DFT results

Mn2Sc3AlO8 in P4332, no. 212 | r²SCAN+U (remark: without LO-TO splitting) | ω_max(Γ) 656 cm^-1
CdHfTa2O8 in C2/c | HSE06 (remark: without LO-TO splitting) | ω_max(Γ) 864 cm^-1
ScTaO4 in I41md | r2SCAN (remark: without LO-TO splitting) | ω_max(Γ) 846 cm^-1
Tl2Si3O7 in P-421m, no. 113 | r2SCAN (remark: without LO-TO splitting) | ω_max(Γ) 1077 cm^-1
LaTiSbO6 in P312, no. 149 | HSE06 (remark: without LO-TO splitting) | ω_max(Γ) 695 cm^-1
thulium hafnate (Tm2Hf2O7) in Ama2, no. 40 | HSE06 (remark: without LO-TO splitting) | ω_max(Γ) 833 cm^-1
SrCdB2O5 in C2/c | r2SCAN (remark: without LO-TO splitting) | ω_max(Γ) 1423 cm^-1
La2MgZrO6 in P21/c, no. 14 | r2SCAN (remark: without LO-TO splitting) | ω_max(Γ) 680 cm^-1
SrTa2O6 in Pbcn | HSE06 (remark: without LO-TO splitting) | ω_max(Γ) 922 cm^-1
La2CoHfO6 in P21/c | r²SCAN+U (remark: without LO-TO splitting) | ω_max(Γ) 692 cm^-1
SrCa2WO6 in R3, no. 146 | HSE06 (remark: without LO-TO splitting) | ω_max(Γ) 837 cm^-1
Sr5LaAlHf3Ge2O18 in P3, no. 143 | r2SCAN (remark: without LO-TO splitting) | ω_max(Γ) 829 cm^-1
CaMgS2 in Pmmn, no. 59 | r2SCAN (remark: without LO-TO splitting) | ω_max(Γ) 312 cm^-1
barium molybdate (BaMoO4) in Pnma, no. 62 | r²SCAN+U (remark: without LO-TO splitting) | ω_max(Γ) 928 cm^-1 [experiment: BaMoO4 (I41/a): highest zone-centre phonon = 892 cm⁻¹ (spontaneous Raman)]
Sc3InO6 in R3 | r2SCAN (remark: without LO-TO splitting) | ω_max(Γ) 642 cm^-1
GdYGaAlO6 in P-1, no. 2 | HSE06 (remark: without LO-TO splitting) | ω_max(Γ) 711 cm^-1